Computed values

formula & space group & case & functional & remark & average volume per atom [Å³/atom] & observed \\
\hline
TiRhAgSn & F$\bar{4}$3m, #216 & - & MACE-MPA-0 (machine-learned potential) & - & 17.2 & - \\
CrRuFe$_2$ & P4/mmm, #123 & +2.4% strain applied along the [110] axis & DFT-PBEsol & doubtful & 11.5 & - \\
ZrSc$_5$AlAs$_2$ & Amm2, #38 & - & hybrid DFT (HSE06) & - & 20.8 & - \\
LaPd$_4$Zn & P$\bar{6}$m2, #187 & - & DFT-PBEsol & - & 17.8 & - \\
Nb$_5$W$_2$ & R$\bar{3}$m, #166 & - & DFT-PBEsol & - & 16.9 & - \\
CaInBr$_3$ & Pnma, #62 & - & DFT (r2SCAN) & - & 33.7 & - \\
SrScAg$_2$Ga$_2$ & P$\bar{3}$m1, #164 & +2.25% strain applied along the [0001] axis & DFT (r2SCAN) & - & 22.5 & - \\
Pt7Ge & Fm-3m & +2% uniaxial strain along [110] & PET-OMat-S (machine-learned potential) & - & 15.6 & - \\
ordered In$_{0.875}$Ga$_{0.125}$Te$_{0.375}$Se$_{0.625}$ & P3m1, #156 & under 3 GPa & PET-MAD-S 1.6+D3(BJ) (machine-learned potential) & - & 28.4 & - \\
ordered Mg$_{0.25}$Hg$_{0.75}$S & R3m, #160 & - & AM05 & - & 25.0 & - \\
UAuSb2 & P4/nmm & +1% biaxial strain in the (001) plane & SevenNet-0 (machine-learned potential) & - & 24.1 & - \\
Pb$_4$CdTe$_5$ & C2/m, #12 & under 4.5 GPa & hybrid DFT (HSE06) & - & 30.5 & - \\
copper zinc germanium selenide & C2, #5 & - & PET-MAD-S 1.6 (machine-learned potential) & - & 21.8 & Cu2ZnGeSe4 (I-42m): volume = 21.73 Å³/atom (diffraction) \\
C$_6$H$_{18}$N$_8$O$_6$S$_2$ & P$\bar{1}$, #2 & - & r2SCAN+D3(BJ) & - & 8.9 & volume = 9.19 Å³/atom (100 K, diffraction) \\
Sr3CoN3 & Cmcm & - & MACE-MPA-0 (machine-learned potential) & - & 17.8 & - \\
RbCrI$_3$ & C2/m, #12 & in the ferromagnetic phase & DFT-PBEsol & - & 35.9 & RbCrI3 (C2): volume = 37.65 Å³/atom (diffraction) \\